crystal  symmetry  case  lab value  functional  remark  highest-frequency Γ mode without LO–TO splitting [cm^-1]
trigonal In2Al4P5Sb  P3m1, trigonal  -  -  PET-OMAD-S (machine-learned potential)  without LO-TO splitting  441
tetragonal YRu2P2  I4/mmm, tetragonal  -  -  DFT (r2SCAN)  without LO-TO splitting  414
trigonal Ga3NPSb  P3m1, trigonal  pressurized to 6 GPa  -  MACE-MPA-0 (machine-learned potential)  doubtful: it relaxed to a cell whose proportions differ from the given one's by over 8%; without LO-TO splitting  441
Lu2Si2O7  C2/m  at 8 GPa  -  DFT (r2SCAN)  without LO-TO splitting  1140
rhombohedral In2S3  R-3c, rhombohedral  pressurized to 4 GPa  In2S3 (tetragonal defect spinel, I41/amd) at ambient pressure: highest zone-centre phonon 367 cm⁻¹ (Raman scattering)  DFT (r2SCAN)  without LO-TO splitting  368
hexagonal InAl3Se4  P63mc, hexagonal  pressurized to 3 GPa  -  rVV10  without LO-TO splitting  456
Mg3Hg2ZnSe6  P3m1  -  -  PET-MAD-S 1.6 (machine-learned potential)  without LO-TO splitting  323
tetragonal Y3Ru2Au  P4/mmm, tetragonal  +3% strain along [100], no Poisson relaxation  -  hybrid DFT (HSE06)  without LO-TO splitting  210
In4Ga2As3Sb3  P3m1  -  -  DFT-PBEsol  without LO-TO splitting  239
monoclinic Zr4Fe2Ni2Bi3Sb  C2, monoclinic  -  -  DFT (r2SCAN)  without LO-TO splitting  255
tetragonal CuGaSnSe4  I-4, tetragonal  in the CuAlSnSe4 lattice  -  PET-OMat-S (machine-learned potential)  without LO-TO splitting  228
rhombohedral Al3B2As5  R3m, rhombohedral  -  -  hybrid DFT (HSE06)  without LO-TO splitting  679
monoclinic TaPtGe  P21/m, monoclinic  -  -  DFT-PBEsol  without LO-TO splitting  245
tetragonal Al2S2Se  I41md, tetragonal  -  -  PET-MAD-S 1.6 (machine-learned potential)  without LO-TO splitting  505
hexagonal VIrCo  P63/mmc, hexagonal  -  -  SG4  without LO-TO splitting  311
MoReS3Se  P3m1  -  -  r2SCAN+D3(BJ)  without LO-TO splitting  463
tetragonal KAlSiO4  I-4, tetragonal  biaxially strained by +2.4% in the (110) plane  -  DFT (r2SCAN)  without LO-TO splitting  1027
trigonal GaAl2P2As  P3m1, trigonal  pressurized to 1 GPa  -  DFT-PBEsol  without LO-TO splitting  438
trigonal VMo2AlN4  P3m1, trigonal  -  -  DFT-PBEsol  without LO-TO splitting  790
Rb2CdZnBi2  P-6m2  -  -  BEEF-vdW  without LO-TO splitting  138
Sr3W2O9  R-3m  -  -  PET-MAD-S 1.6+D3(BJ) (machine-learned potential)  without LO-TO splitting  884
monoclinic Cd3Hg3Se2Te4  Cm, monoclinic  +2.4% strain along [010], no Poisson relaxation  -  DFT-PBEsol  without LO-TO splitting  168
zinc blende GaN  -  -  highest zone-centre phonon 552 cm⁻¹  DFT (r2SCAN)  without LO-TO splitting  551
monoclinic K4SeS5  Cm, monoclinic  -  -  PET-MAD-S 1.6 (machine-learned potential)  without LO-TO splitting  449